DFT-r2SCAN run on SrBe3O4 (strontium beryllium oxide) in P-62c, (10-12) surface plane finished: surface energy σ = 1.39 J/m²
DFT-PBEsol run on TiNbMo in P3m1, (01-11) surface finished: surface energy σ = 2.41 J/m²
r²SCAN+rVV10 run on K3Mg2Cl7 in I4/mmm finished: shear modulus = 15 GPa, tensile modulus = 39 GPa
PET-MAD, anharmonic (SCPH), on a structure that the potential relaxed and DFT didn't run on Li2SrGeS4 in I-42m, temperature: 300 finished: degree of anharmonicity σ at 300 K from SCPH with a machine-learning interatomic potential, neglecting zero-point vibrations = 0.22
DFT-r2SCAN run on LaZr2N3 (lanthanum zirconium nitride) in P63/mmc finished: enthalpy of formation = -1.81 eV per atom
DFT-r2SCAN run on ZnInGaSnN4 in P-421m finished: enthalpy of formation = -0.17 eV per atom
DFT-r2SCAN run on Rb2ZrTi2O7 (rubidium zirconium titanium oxide) in P21/m, (001) surface plane finished: surface energy σ = 0.20 J/m²
DFT-r2SCAN run on ScReC2 (scandium rhenium carbide) in P63/mmc finished: atomic volume = 10.7 Å³/atom
r²SCAN+rVV10 run on MgAl2Sb2Te in Imm2 finished: atomic volume = 30.6 Å³/atom
r²SCAN+rVV10 run on InVO2F4 in P-1 finished: total magnetic moment per atom = 0.00 μB per atom
r²SCAN+rVV10, against HSE06's band edges run on NiW5Mo2S14 (nickel tungsten molybdenum sulfide) in P1, point defect H(i) finished: donor ionisation energy (EC − ED) = 0.71 eV, defect acceptor level above the valence band edge = 1.00 eV, ionization energy of the deepest defect level, measured from the nearer band edge = 0.43 eV, H⁺ interstitial formation energy at the valence band edge = 1.55 eV
the study of adsorption in HSE06 (starting from r²SCAN's structures) run on Y4Pt9Al24 in P-1, (001) surface finished: ΔE_ads(CO) at the HSE06 level = -0.63 eV
r²SCAN+rVV10 run on Cs2Ta(O2)F5 in P1 finished: atomic volume = 18.1 Å³/atom
DFT-r2SCAN run on Zr4Ta4C7 (zirconium tantalum carbide) in R3m, spin-paired calculation finished: D_calc = 10.21 g/cc, atomization energy per atom = 8.03 eV per atom, Fermi-level density of states = 0.244 per eV per atom
r²SCAN+rVV10 run on Cs2Sr7 intermetallic in P-3m1 finished: total magnetic moment per atom = 0.08 μB per atom
evGW0 run on hexagonal Al4SiC4 finished: calculated energy gap = 2.28 eV; vs experiment: band gap 2.5 eV (hexagonal wurtzite-type Al4SiC4, phase modulated spectroscopic ellipsometry)
r²SCAN+rVV10 run on Ca5P3 (calcium phosphide) in P63/mcm (remark: the magnetic order is undecided) finished: total magnetic moment per atom = 0.12 μB per atom
DFT-HSE06 run on Ba8O7(O2) in P4/mbm finished: calculated energy gap = 3.42 eV
DFT-r2SCAN run on FeB-type TiB, (301) surface plane finished: surface energy σ = 3.27 J/m²
r²SCAN+rVV10 run on BSF in P3c1, (11-20) surface plane finished: surface energy σ = 0.65 J/m²
r²SCAN+rVV10 run on MgIn2SnN4 (magnesium indium tin nitride) in Pmn21, (110) surface plane finished: surface energy σ = 1.66 J/m²
DFT-r2SCAN run on Li60AuNb11O60 in P2/m finished: atomic volume = 9.7 Å³/atom
r²SCAN+rVV10 run on SrTaCN in P4/nmm finished: total magnetic moment per atom = 0.00 μB per atom
DFT-r2SCAN run on BaCu6Si2 (barium copper silicide) in Cmcm, (001) surface plane finished: work function φ = 2.33 eV